## orthorhombic AuLaSiZn₂ (Imm2, no. 44)
r²SCAN results
lattice constant a: 4.267 Å
lattice constant b: 4.300 Å
lattice constant c: 10.55 Å
density: 8.488 g/cm³
mean distance to the nearest neighbour: 2.642 Å

## Co3PtNi2 (P2/m)
r²SCAN results
lattice constant a: 4.444 Å
lattice constant b: 2.550 Å
lattice constant c: 6.180 Å
density: 11.61 g/cm³
mean distance to the nearest neighbour: 2.455 Å
β of the conventional cell: 91.63 °

## monoclinic BeP₂ (P2₁/c, no. 14)
HSE06 results
lattice constant a: 8.174 Å
lattice constant b: 6.856 Å
lattice constant c: 7.049 Å
density: 2.444 g/cm³
mean distance to the nearest neighbour: 2.142 Å
β of the conventional cell: 102.4 °
observed: BeP2 (phase not stated): density = 2.49 g/cm³

## orthorhombic LaO₃Y (Imma, no. 74)
r²SCAN results
lattice constant a: 6.007 Å
lattice constant b: 8.672 Å
lattice constant c: 5.936 Å
density: 5.924 g/cm³
mean distance to the nearest neighbour: 2.262 Å

## tetragonal CaIn₂Ir₂ (I4/mmm, no. 139)
r²SCAN results
lattice constant a: 4.419 Å
lattice constant c: 11.13 Å
density: 9.995 g/cm³
mean distance to the nearest neighbour: 2.721 Å
shortest distance from Ir to its first shell of neighbours: 2.412 Å
longest distance from Ir to its first shell of neighbours: 2.714 Å

## Sc2W2BC2 (P1), -0.8% biaxial strain in the (001) plane
r²SCAN results
lattice constant a: 5.711 Å
lattice constant b: 6.329 Å
lattice constant c: 6.397 Å
density: 8.850 g/cm³
mean distance to the nearest neighbour: 2.139 Å
shortest distance from C to its first shell of neighbours: 2.022 Å

## trigonal Ge₄Ni₄Pt₃ (P3m1, no. 156), +1.6% uniaxial strain along [0001]
r²SCAN results
lattice constant a: 3.937 Å
lattice constant c: 11.69 Å
density: 11.76 g/cm³
mean distance to the nearest neighbour: 2.400 Å
shortest distance from Pt to its first shell of neighbours: 2.425 Å
longest distance from Pt to its first shell of neighbours: 2.936 Å

## orthorhombic B₄VW (Pmmm, no. 47), +2% uniaxial strain along [100]
r²SCAN results
lattice constant a: 3.089 Å
lattice constant b: 3.104 Å
lattice constant c: 5.232 Å
density: 9.202 g/cm³
mean distance to the nearest neighbour: 1.935 Å
shortest distance from W to its first shell of neighbours: 2.350 Å

## trigonal C₂CrMo₂N₂Nb (P-3m1, no. 164)
r²SCAN results
lattice constant a: 2.870 Å
lattice constant c: 22.41 Å
density: 8.080 g/cm³
mean distance to the nearest neighbour: 2.139 Å
shortest distance from N to its first shell of neighbours: 2.088 Å
longest distance from N to its first shell of neighbours: 2.215 Å

## TlC4O2F2 (P-1), -0.75% uniaxial strain along [010]
r²SCAN results
lattice constant a: 3.668 Å
lattice constant b: 6.732 Å
lattice constant c: 10.16 Å
density: 4.474 g/cm³
mean distance to the nearest neighbour: 1.483 Å
shortest distance from Tl to its first shell of neighbours: 2.780 Å
observed: TlC4O2F2 (P-1): a = 3.718, b = 6.76, c = 10.202 Å (293 K, X-ray diffraction, on the paper's own axes)

## trigonal BGa₂In₃Sb₆ (P3m1, no. 156), +1% biaxial strain in the (11-20) plane
r²SCAN results
lattice constant a: 4.420 Å
lattice constant c: 21.94 Å
density: 5.530 g/cm³
mean distance to the nearest neighbour: 2.636 Å
shortest distance from In to its first shell of neighbours: 2.774 Å
longest distance from In to its first shell of neighbours: 2.846 Å

## rhombohedral PbSSeZn (R3m, no. 160), at 0.5 GPa
r2SCAN+rVV10 results
lattice constant a: 3.941 Å
lattice constant c: 71.96 Å
density: 5.923 g/cm³
mean distance to the nearest neighbour: 2.529 Å
shortest distance from Se to its first shell of neighbours: 2.404 Å
longest distance from Se to its first shell of neighbours: 2.806 Å

## monoclinic CSi₇Sn₄ (Pm, no. 6)
r²SCAN results
lattice constant a: 6.970 Å
lattice constant b: 3.976 Å
lattice constant c: 9.701 Å
density: 4.222 g/cm³
mean distance to the nearest neighbour: 2.320 Å
β of the conventional cell: 90.62 °

## Sr2Pt6Si (C2/m)
r²SCAN results
lattice constant a: 9.837 Å
lattice constant b: 5.691 Å
lattice constant c: 6.185 Å
density: 13.63 g/cm³
mean distance to the nearest neighbour: 2.583 Å
β of the conventional cell: 104.8 °

## monoclinic O₃V₂ (C2/m, no. 12)
r²SCAN results
lattice constant a: 10.88 Å
lattice constant b: 2.746 Å
lattice constant c: 6.825 Å
density: 5.207 g/cm³
mean distance to the nearest neighbour: 1.898 Å
β of the conventional cell: 110.4 °
observed: O3V2 (corundum, R-3c): density = 4.87 g/cm³ (given as specific gravity)

## monoclinic Pb₂S₃ (P2₁/c, no. 14), at 0.5 GPa
r²SCAN results
lattice constant a: 8.932 Å
lattice constant b: 6.607 Å
lattice constant c: 9.519 Å
density: 6.613 g/cm³
mean distance to the nearest neighbour: 2.658 Å
shortest distance from S to its first shell of neighbours: 2.602 Å

## Ni6ZnSn (P-6m2)
r²SCAN results
lattice constant a: 5.155 Å
lattice constant c: 4.131 Å
density: 9.368 g/cm³
mean distance to the nearest neighbour: 2.501 Å

## trigonal Be₃SeTe₅Zn₃ (P3m1, no. 156)
PBEsol results
lattice constant a: 4.067 Å
lattice constant c: 20.16 Å
density: 5.404 g/cm³
mean distance to the nearest neighbour: 2.446 Å

## HfZrCo2Zn2 (Amm2)
r²SCAN results
lattice constant a: 5.058 Å
lattice constant b: 3.997 Å
lattice constant c: 8.882 Å
density: 9.586 g/cm³
mean distance to the nearest neighbour: 2.559 Å
shortest distance from Zr to its first shell of neighbours: 2.642 Å

## tetragonal GaIn₃Sb₄ (I-42m, no. 121), -1% uniaxial strain along [110]
r²SCAN results
lattice constant a: 6.423 Å
lattice constant c: 25.89 Å
density: 5.605 g/cm³
mean distance to the nearest neighbour: 2.732 Å
shortest distance from Sb to its first shell of neighbours: 2.672 Å
longest distance from Sb to its first shell of neighbours: 2.840 Å

## trigonal AsGa₄P₂Sb (P3m1, no. 156), -1.5% biaxial strain in the (0001) plane
r²SCAN results
lattice constant a: 3.939 Å
lattice constant c: 13.29 Å
density: 4.997 g/cm³
mean distance to the nearest neighbour: 2.400 Å
shortest distance from P to its first shell of neighbours: 2.351 Å
longest distance from P to its first shell of neighbours: 2.396 Å

## L12 Fe3Ga (Pm-3m), +1.5% uniaxial strain along [111]
PBEsol results
lattice constant a: 3.609 Å
density: 8.381 g/cm³
mean distance to the nearest neighbour: 2.537 Å
shortest distance from Ga to its first shell of neighbours: 2.537 Å
longest distance from Ga to its first shell of neighbours: 2.567 Å
mean transverse strain: -0.297 %
observed: unstrained Fe3Ga (Pm-3m): a = 3.701 Å (diffraction)

## monoclinic HfNi₃PdSb₄Zr₂ (Pm, no. 6), +0.8% biaxial strain in the (001) plane
r²SCAN results
lattice constant a: 6.853 Å
lattice constant b: 4.228 Å
lattice constant c: 7.417 Å
density: 8.744 g/cm³
mean distance to the nearest neighbour: 2.596 Å
shortest distance from Hf to its first shell of neighbours: 2.689 Å

## scheelite-type CaMoO4 (I41/a)
PBEsol results
lattice constant a: 5.201 Å
lattice constant c: 11.29 Å
density: 4.349 g/cm³
mean distance to the nearest neighbour: 1.886 Å
observed: a = 5.226, c = 11.43 Å (scheelite, 298 K, X-ray diffraction), density = 4.255 g/cm³ (single crystal, 298 K)

## orthorhombic KNbS₃ (Amm2, no. 38), -2.4% uniaxial strain along [001]
PBEsol results
lattice constant a: 4.684 Å
lattice constant b: 6.912 Å
lattice constant c: 7.002 Å
density: 3.343 g/cm³
mean distance to the nearest neighbour: 2.475 Å
longest distance from Nb to its first shell of neighbours: 2.428 Å

## tetragonal Ir₄Mn₅ (I4/mmm, no. 139), at 3 GPa
PBEsol results
remark: not the ground state; doubtful
lattice constant a: 7.890 Å
lattice constant c: 3.647 Å
density: 15.27 g/cm³
mean distance to the nearest neighbour: 2.580 Å
shortest distance from Ir to its first shell of neighbours: 2.580 Å
longest distance from Ir to its first shell of neighbours: 2.645 Å

## tetragonal LiO₆Pb₂Ru (I4/m, no. 87)
r²SCAN results
lattice constant a: 5.435 Å
lattice constant c: 8.135 Å
density: 8.546 g/cm³
mean distance to the nearest neighbour: 2.031 Å

## tetragonal BiInNi₂ (P4mm, no. 99)
PBEsol results
lattice constant a: 3.594 Å
lattice constant c: 5.368 Å
density: 10.56 g/cm³
mean distance to the nearest neighbour: 2.546 Å

## trigonal MgS₄Se₂Zn₅ (P3m1, no. 156)
HSE06 results
lattice constant a: 3.922 Å
lattice constant c: 19.34 Å
density: 4.107 g/cm³
mean distance to the nearest neighbour: 2.384 Å
shortest distance from Mg to its first shell of neighbours: 2.454 Å
longest distance from Mg to its first shell of neighbours: 2.489 Å

## tetragonal GeO₂ (I4/m, no. 87)
r²SCAN results
lattice constant a: 9.764 Å
lattice constant c: 2.872 Å
density: 5.077 g/cm³
mean distance to the nearest neighbour: 1.878 Å
observed: GeO2 (amorphous, vitreous): density = 3.637 g/cm³ (298 K)

## tetragonal IrPtRh₆ (P4/mmm, no. 123)
r²SCAN results
lattice constant a: 3.827 Å
lattice constant c: 7.659 Å
density: 14.88 g/cm³
mean distance to the nearest neighbour: 2.689 Å

## triclinic C₆H₅ClN₂ (P-1, no. 2)
r2SCAN+D3(BJ) results
lattice constant a: 6.359 Å
lattice constant b: 7.324 Å
lattice constant c: 8.116 Å
density: 1.475 g/cm³
mean distance to the nearest neighbour: 1.171 Å
observed: a = 6.617, b = 7.655, c = 8.35 Å (single crystal, 123 K, single-crystal X-ray diffraction, on the paper's own axes)